Simulation summary

Q: What does r2SCAN+rVV10 give for a 2D sheet of HfSn2Se6 [C2/m] (number of layers: 2)?
A: The electron affinity is 5.61 eV.

Experimentally, bulk ZnSe (F-43m) has a band gap of 2.7 eV (bulk).
Q: What does HSE06 hybrid DFT give for the (110) surface plane of zinc-blende ZnSe [F-43m] (d_slab = 12.0 Å)?
A: The calculated band gap is 2.89 eV.

Q: What does PET-OMAD-S+D3(BJ) (machine-learned potential) give for a neutral missing silicon atom (VSi) (site 3 of 4) in ordered Ge0.2Si0.8C [R3m] (40-atom simulation cell, with respect to the elemental phases)?
A: The defect formation energy is 7.99 eV.

Q: What does PET-OMat-S (machine-learned potential) give for CaZrPt6 [P4/mmm]?
A: The volume is 16.9 Å³/atom.

Task: estimate the PBE+D3(BJ) result for a 2D sheet of Bi4Sb2Te9 [C2/m] (number of layers: 2).
Answer: electron affinity 4.38 eV

Q: What does DFT (PBEsol) give for the (10-10) surface plane of YAl2N3 [P-3m1] (d_slab = 13.4 Å)?
A: The ionization energy is 2.25 eV.

Task: estimate the DFT (PBE) result for the (010) surface of CdHg2Te3 [Imm2] (20.7 Å film).
Answer: calculated band gap 0.37 eV

Q: What does DFT (PBEsol) give for NiAgCu2 [P2_1/m]?
A: The volume is 12.5 Å³/atom.

Q: What does DFT (PBE) give for ordered AlTa0.5Nb0.5O4 [Cm]?
A: The hole mass (harmonic mean over directions) is 2.872 m_e and the energy of mixing from AlTaO4 and AlNbO4 in the C2/m structure is 0.115 meV/atom.

Q: What does SevenNet-l3i5 (machine-learned potential) give for MgGaN [P4/nmm]?
A: The energy of formation is -0.43 eV/atom.

Task: estimate the DFT (PBE) result for the (11-20) surface of ScNbC2 [R-3m] (8.0 Å film).
Answer: work function 3.77 eV

Task: estimate the vdW-DF-C09 result for a 2D sheet of ordered ZrS0.5SeTe0.5 [Pm] (number of layers: 2).
Answer: calculated band gap 0.00 eV

Q: What does PBE+D3(BJ) give for a 2D sheet of BiSbSeTe2 [R3m] (1-layer slab) (remark: doubtful)?
A: The ionization energy is 5.08 eV.

Task: estimate the DFT-LDA result for the (110) surface plane of beta1-NiZn (d_slab = 3.8 Å).
Answer: density of states within about 0.2 eV of the Fermi level 0.564 states/eV per atom

Task: estimate the r2SCAN meta-GGA result for the (0001) surface plane of ScCd3 [P6_3/mmc] (d_slab = 7.2 Å) (remark: doubtful).
Answer: work function 4.05 eV

Q: What does DFT (PBEsol) give for the (001) surface plane of orthorhombic LiMgN (d_slab = 5.0 Å)?
A: The mean distance to the nearest neighbour is 1.970 Å, the distance between the film's outermost nuclei is 4.226 Å and the shortest distance between two atoms is 1.847 Å.

As measured, WSSe (P3m1) has an optical gap of 1.84 eV (film, 1 layer, photoluminescence band centre).
Q: What does PBE+D3(BJ) give for a sheet of WSSe [P-3m1] (2 layers)?
A: The calculated band gap is 1.08 eV.

Q: What does DFT (PBEsol) give for the (110) surface plane of L10 FePt [P4/mmm] (d_slab = 7.6 Å)?
A: The surface energy is 2.57 J/m2.

Q: What does r2SCAN+D3(BJ) give for tungsten incorporated on the molybdenum sublattice (WMo) (site 2 of 4) in ordered MoS0.25Se1.75 [P3m1] (1 out of 12)?
A: The substitution energy is 0.40 eV.

Q: What does revTPSS give for a neutral Cs vacancy in CsCaH3 [R-3m] (under -1% of biaxial strain in the (111) plane (on the ordered crystal's own axes), 45-atom cell) (remark: doubtful)?
A: The net spin moment of the cell is 0.999 μB.

Q: What does PET-MAD-S 1.6 (machine-learned potential) give for Hg2SeS [P-4m2]?
A: The shear modulus (Hill average) is 13.24 GPa, the Young's modulus (Hill average) is 36.51 GPa, the energy of mixing from HgSe and HgS in the F-43m structure is 4.938 meV/atom, the Poisson's ratio (Hill average) is 0.378, the longitudinal speed of sound in a polycrystal is 2.980 km/s and the transverse speed of sound in a polycrystal is 1.319 km/s.

Q: What does DFT (PBEsol) give for a neutral Ti vacancy in Hf3TiN4 [Pm-3m] (32-atom cell, from the pure elements) (remark: doubtful: it includes the strain energy of another functional's geometry)?
A: The defect formation energy is 2.25 eV.

Q: What does DFT-LDA give for zinc incorporated on the gallium sublattice (ZnGa) in CdGa2O4 spinel (1 out of 8) (remark: doubtful: it includes the strain energy of another functional's geometry)?
A: The substitution energy is 2.77 eV.

Task: estimate the DFT (PBEsol) result for the (10-10) surface plane of PdSe [P6_3/mmc] (d_slab = 6.6 Å).
Answer: density of states within about 0.2 eV of the Fermi level 0.493 states/eV per atom